{"formula": "MnFePd6", "sg": "#123", "xc": "DFT-r2SCAN", "net magnetization [μ_B/atom]": 1.2}
{"formula": "PbMg15Ta8N24", "sg": "#1", "xc": "HSE06 with spin-orbit coupling", "HSE06 Rashba fraction of the CBM spin texture [%]": 12, "fraction of the CBM spin texture along a single axis (HSE06) [%]": 98, "overall uniaxial spin fraction at the conduction band minimum in HSE06 [%]": 87, "valley splitting at the valence band maximum (HSE06) [meV]": 0.000, "Eg^dir − Eg (HSE06+SOC) [eV]": 0.05}
{"formula": "Ga3O3N", "sg": "#46", "xc": "DFT-r2SCAN", "shear modulus [GPa]": 99, "Young's modulus (Y) [GPa]": 258}
{"formula": "ZnCN2", "sg": "#122", "case": "H in an interstitial position (H_i)", "xc": "r2SCAN, against HSE06's band edges", "donor energy level below the bottom of the conduction band [eV]": 2.27, "trap depth of the deepest defect level, relative to the nearest band edge [eV]": 2.27, "acceptor level above the VBM [eV]": 2.62, "defect formation energy of interstitial hydrogen in the +1 charge state for EF at the top of the valence band [eV]": -0.72}
{"formula": "TiV2B4", "sg": "#71", "xc": "DFT-r2SCAN", "equilibrium crystal shape (ECS) elongation": 1.07, "flatness of the equilibrium crystal shape": 1.02, "percentage area of the main crystallographic form in the equilibrium habit [%]": 50, "area-weighted mean surface energy from the Wulff construction [J/m²]": 3.56, "energy of formation of a 5 nm nanocrystal [eV atom⁻¹]": -0.730, "sphericity of the Wulff shape": 0.94}
{"formula": "Zn16Si16Sb31N(1 0 0)", "sg": "#5", "xc": "DFT-r2SCAN", "remark": "may be polar", "surface formation energy [J/m²]": 0.7}
{"formula": "CaNi3Al2", "sg": "Cmmm", "xc": "DFT-r2SCAN", "net magnetization [μ_B/atom]": 0.0}
{"formula": "UCo4B(11-21)", "sg": "#191", "xc": "DFT-r2SCAN", "surface formation energy [J/m²]": 2.5}
{"formula": "CeNi2Cu2Al(1 1 0)", "sg": "#65", "xc": "DFT-r2SCAN", "ΔE_O* (r2SCAN) [eV]": -2.60, "ΔE_C* (r2SCAN) [eV]": 2.06, "r2SCAN adsorption energy of C relative to that of O [eV]": 4.656}
{"formula": "Ca3UO6", "sg": "R-3", "case": "(01-12) surface", "xc": "RPBE", "ΔE_H (RPBE) [eV]": -0.35}
{"formula": "N6SO2(1 0 -1)", "sg": "#15", "xc": "r2SCAN+rVV10", "surface formation energy [J/m²]": 0.1}
{"formula": "Al4SnO7", "sg": "#15", "xc": "r2SCAN+rVV10", "shear modulus [GPa]": 33, "Young's modulus (Y) [GPa]": 90}
{"formula": "Lu3Ga5O12 garnet(1 0 0)", "xc": "DFT-r2SCAN", "surface formation energy [J/m²]": 1.7}
{"formula": "CaZrN2", "sg": "#166", "xc": "DFT-HSE06", "computed lowest direct bandgap [eV]": 2.13, "computed fundamental gap including spin–orbit effects [eV]": 1.38}
{"formula": "SrLaGa3O7", "sg": "Cmm2", "xc": "DFT-HSE06", "computed lowest direct bandgap [eV]": 5.02, "computed fundamental gap including spin–orbit effects [eV]": 5.01}
{"formula": "Y5Te7", "sg": "C2/m", "case": "(001) surface", "xc": "DFT-r2SCAN", "r2SCAN molecular adsorption energy of CH4 [eV]": -0.26}
{"formula": "KMn5(SeO3)6(0 0 1)", "sg": "#15", "xc": "r2SCAN+U", "ΔE_ads(H2O) at a metal/metalloid cation site [eV]": -0.78, "ΔE_ads(NH3) at a metal/metalloid cation site [eV]": -0.85, "E_ads(H2O) − E_ads(NH3) on a metal or metalloid ion [eV]": 0.07}
{"formula": "Ag2SnTe3(2 0 -1)", "sg": "#9", "xc": "DFT-r2SCAN", "surface formation energy [J/m²]": 0.3}
{"formula": "SmMn6Ge6", "sg": "P6/mmm", "case": "(10-10) surface", "xc": "RPBE", "ΔE_ads(CO) at the RPBE level [eV]": -1.61, "ΔE_ads(COOH) at the RPBE level [eV]": -1.50, "CO adsorption energy minus COOH adsorption energy using the RPBE functional [eV]": -0.11}
{"formula": "Mg15SnTe8S8", "sg": "#5", "case": "pH: 7", "xc": "a Pourbaix diagram (r2SCAN, with tabulated energies of ions and oxides)", "aqueous decomposition free energy ΔG_pbx at 1.23 V and pH 7 [eV atom⁻¹]": 4.52, "fraction of atoms, not counting oxygen and hydrogen, that pass into solution or the gas phase at pH 7 and a potential of 1.23 V [%]": 97, "volume ratio of oxygen-containing solid products to the parent phase at pH 7 and 1.23 V": 0.0}
{"formula": "Ca3Cu2Zn3(0 1 0)", "sg": "#63", "xc": "DFT-r2SCAN", "electron work function [eV]": 2.6}
{"formula": "Sc2GeTe", "sg": "R-3m", "xc": "r2SCAN+rVV10", "density [g/cm3]": 5.21, "signed distance to the hull of all other phases (positive above) [meV atom⁻¹]": 20, "cohesive energy [eV atom⁻¹]": 4.95, "N(EF) [per eV per atom]": 0.14}
{"formula": "Sr2Ge2Se5", "sg": "#14", "xc": "DFT-r2SCAN", "incompressibility [GPa]": 33}
{"formula": "Co2NbGa", "sg": "#123", "xc": "r2SCAN+rVV10", "computed Eg [eV]": 0.0}
{"formula": "MgHf2Ni9", "sg": "#166", "xc": "DFT-r2SCAN", "density [g/cm3]": 10.18, "signed distance to the hull of all other phases (positive above) [meV atom⁻¹]": 59, "cohesive energy [eV atom⁻¹]": 5.01, "N(EF) [per eV per atom]": 0.65}
{"formula": "LaNi2Al3", "sg": "#191", "xc": "DFT-r2SCAN", "density [g/cm3]": 5.55, "signed distance to the hull of all other phases (positive above) [meV atom⁻¹]": 61, "cohesive energy [eV atom⁻¹]": 4.60, "N(EF) [per eV per atom]": 0.60}
{"formula": "SrSn2As2", "sg": "R-3m", "xc": "r2SCAN+rVV10", "equilibrium crystal shape (ECS) elongation": 1, "flatness of the equilibrium crystal shape": 1.435, "percentage area of the main crystallographic form in the equilibrium habit [%]": 46, "area-weighted mean surface energy from the Wulff construction [J/m²]": 0.46, "energy of formation of a 5 nm nanocrystal [eV atom⁻¹]": -0.544, "sphericity of the Wulff shape": 0.85}
{"formula": "ordered Sr0.25Ca0.75Si", "sg": "#25", "xc": "DFT-r2SCAN", "incompressibility [GPa]": 53}
{"formula": "AuSeO3", "sg": "#2", "xc": "DFT-HSE06", "computed lowest direct bandgap [eV]": 2.44, "computed fundamental gap including spin–orbit effects [eV]": 2.17}
{"formula": "Ta2MoIr(1 0 2)", "sg": "#131", "xc": "DFT-r2SCAN", "electron work function [eV]": 4.3}
{"formula": "Hg2MoO3(SeO3)", "sg": "Pbcm", "case": "(010) surface", "xc": "DFT-r2SCAN", "surface formation energy [J/m²]": 0.4}
{"formula": "La18Mn8GeSb36", "sg": "#5", "xc": "DFT-r2SCAN", "net magnetization [μ_B/atom]": 0.0}